Simulation summary

| crystal | symmetry | observed | method | result |
|---|---|---|---|---|
| hexagonal EuAuSb | P63/mmc | a = 4.669, c = 8.486 Å (diffraction) | LAK | lattice parameter a 4.783 Å; lattice constant c 8.632 Å |
| bcc elemental iron | - | a = 2.87 Å (α) | DFT-PBEsol | lattice parameter a 2.787 Å |
| monoclinic KCu3S2 | C2/m | a = 14.773, b = 3.946, c = 8.182 Å (single crystal, X-ray diffraction, on the paper's own axes) | r2SCAN+D4 | lattice parameter a 14.446 Å; b 3.848 Å; lattice constant c 8.181 Å; lattice angle β 113.04 degrees |
| δ-TiH2 | Fm-3m | a = 4.454 Å (high-temperature form, above 37 C) | rVV10 | lattice parameter a 4.446 Å |
| orthorhombic LuFeO3 | - | a = 5.547, b = 7.565, c = 5.213 Å (diffraction, on the paper's own axes) | BEEF-vdW | lattice parameter a 5.620 Å; b 7.690 Å; lattice constant c 5.253 Å |
| monoclinic KSb | P21/c | a = 7.156, b = 6.917, c = 13.355 Å (diffraction, on the paper's own axes) | r2SCANh | lattice parameter a 7.233 Å; b 6.964 Å; lattice constant c 13.472 Å; lattice angle β 115.17 degrees |
| indium mononitride | - | a = 3.545, c = 5.703 Å (wurtzite, polycrystal, c-axis oriented) | revPBE+D3 | lattice parameter a 3.553 Å; lattice constant c 5.744 Å |
| rhombohedral rubidium metaborate | R-3c | a = 13.21, c = 7.78 Å | rVV10 | lattice parameter a 13.252 Å; lattice constant c 7.580 Å |
| C14 HfAl2 | P63/mmc | a = 5.244 Å (MgZn2 type (C14)) | DFT (LDA) | lattice parameter a 5.166 Å; lattice constant c 8.546 Å |
| MAX-phase chromium aluminium carbide | - | a = 2.86, c = 12.82 Å (H phase) | rev-vdW-DF2 | lattice parameter a 2.834 Å; lattice constant c 12.647 Å |
| c-trizirconium tetranitride | I-43d | a = 6.74 Å (cubic (c-Zr3N4)) | hybrid DFT (HSE06) | lattice parameter a 6.737 Å |
| tetragonal rubidium dihydrogen orthophosphate | - | a = 7.608, c = 7.296 Å (298 K) | vdW-DF2 | lattice parameter a 7.662 Å; lattice constant c 7.390 Å |
| orthorhombic dicalcium cuprate | Immm | a = 3.259, b = 3.779, c = 12.239 Å (diffraction, on the paper's own axes) | PBE+D3 | lattice parameter a 3.234 Å; b 3.795 Å; lattice constant c 12.096 Å |
| aluminium | - | a = 4.05 Å | vdW-DF-cx | lattice parameter a 4.029 Å |
| orthorhombic aluminium tungstate | Pbcn | - | HSEsol | lattice parameter a 12.595 Å; b 9.029 Å; lattice constant c 9.117 Å |
| gallium(III) antimonide | - | a = 6.095 Å (sphalerite, 298 K) | PBE0 | lattice parameter a 6.131 Å |
| body-centered cubic elemental rubidium | - | a = 5.59 Å (12 K) | hybrid DFT (HSE06) | lattice parameter a 5.728 Å |
| cubic boron monoarsenide | F-43m | a = 4.78 Å (zincblende, 298 K) | DFT (r2SCAN) | lattice parameter a 4.786 Å |
| ThRh3 | Pm-3m | a = 4.139 Å (Cu3Au type) | B3LYP | lattice parameter a 4.162 Å |
| YAB (yttrium aluminium borate) | - | a = 9.295 Å | DFT (r2SCAN) | lattice parameter a 9.281 Å; lattice constant c 7.222 Å |
| orthorhombic chromium monoarsenide | - | a = 5.741, b = 3.486, c = 6.222 Å (diffraction, on the paper's own axes) | rev-vdW-DF2 | lattice parameter a 5.513 Å; b 3.601 Å; lattice constant c 6.088 Å |
| monoclinic KClO3 | P21/m | a = 4.657, b = 5.591, c = 7.099 Å (single crystal, single-crystal X-ray diffraction, on the paper's own axes) | revPBE | lattice parameter a 4.923 Å; b 5.910 Å; lattice constant c 7.817 Å; lattice angle β 111.91 degrees |
| millerite (NiS) | R3m | a = 9.619, c = 3.15 Å (millerite, single crystal, natural crystal, about 1.9% Fe and 0.4% Co on Ni site, single-crystal X-ray diffraction) | DFT-PBEsol | lattice parameter a 9.416 Å; lattice constant c 3.098 Å |
| orthorhombic KIn(TeO3)2 | Pnma | a = 13.304, b = 5.834, c = 8.251 Å (298 K, diffraction, on the paper's own axes) | revPBE | lattice parameter a 13.934 Å; b 5.946 Å; lattice constant c 8.973 Å |
| A15 Mo3Ga | Pm-3n | a = 4.943 Å (β-W type) | HSEsol | lattice parameter a 4.883 Å |
| MnAl2O4 spinel | Fd-3m | a = 8.258 Å (galaxite, spinel, 298 K, X-ray diffraction) | vdW-DF-cx | lattice parameter a 8.213 Å |
| zircon gadolinium orthovanadate | - | a = 7.19, c = 6.33 Å (diffraction) | PBE0 | lattice parameter a 7.220 Å; lattice constant c 6.325 Å |
| NaFeO2 | Pna21 | a = 5.672, b = 7.136, c = 5.377 Å (diffraction, on the paper's own axes) | rVV10 | lattice parameter a 5.706 Å; b 7.044 Å; lattice constant c 5.436 Å |
| A15 V3Si | Pm-3n | a = 4.71 Å (A15, Cr3Si type) | r2SCAN0 | lattice parameter a 4.646 Å |
| cubic Ba6Ge25 | P4132 | a = 14.563 Å (298 K, XRD) | B3LYP | lattice parameter a 15.062 Å |
| K2Mo2O7 | P-1 | - | PBE0 | lattice parameter a 7.031 Å; b 7.301 Å; lattice constant c 7.650 Å; lattice angle α 81.43 degrees; lattice angle β 69.25 degrees; unit-cell parameter γ 86.09 degrees |
| α-silver orthovanadate | - | a = 10.176, b = 4.978, c = 10.214 Å (single crystal, 100 K, single-crystal X-ray diffraction, on the paper's own axes) | SCAN | lattice parameter a 10.029 Å; b 4.985 Å; lattice constant c 10.159 Å; lattice angle β 115.69 degrees |